First-principles data

HSE06 predicts that K₃LiCu₂As₂ (space group C2/m, #12) has a volume of 26.2 Å³/atom. PBE predicts that CdRe₃N₆ (space group R3, #146) has a volume of 13.3 Å³/atom. r2SCAN gives CeYNp₂O₆ (space group Pm, #6) a volume of 15.0 Å³/atom. PBE predicts that TbPdSb (space group F-43m) has a volume of 24.1 Å³/atom. r2SCAN gives HgF₂ (space group P6̄m2, #187) a volume of 15.7 Å³/atom. Experiment gives HgF2 (Fm-3m) a volume of 14.17 Å³/atom (diffraction). r2SCAN+U gives NaLaCoO₃ (space group P4/mmm, #123) a volume of 13.8 Å³/atom. PBE predicts that K₂TiS₃ (space group Cmc2₁, #36) has a volume of 27.3 Å³/atom. r2SCAN predicts that Ac₂CuTcO₆ (space group P2₁/c, #14) has a volume of 13.1 Å³/atom. r2SCAN+U predicts that BaFeO₃ (space group R3m, #160) has a volume of 13.2 Å³/atom. In experiments on it, the volume is 13.08 Å³/atom (293 K, diffraction). r2SCAN+U predicts that CdCrO₃ (space group Pnma, #62) has a volume of 10.4 Å³/atom. LDA gives L21 Co₂NbAl a volume of 12.4 Å³/atom. r2SCAN predicts that Lu2UO5 (space group Cm) has a volume of 14.1 Å³/atom. r2SCAN+rVV10 predicts that Eu₂BS₃Br (space group Cc, #9) has a volume of 23.9 Å³/atom. r2SCAN gives KBaOsO₄ (space group I4mm, #107) a volume of 14.8 Å³/atom. r2SCAN predicts that Lu₃S₄ (space group Cmmm, #65) has a volume of 22.1 Å³/atom. r2SCAN gives RbLaSi(CN₂)₄ (space group I4̄, #82) a volume of 16.6 Å³/atom.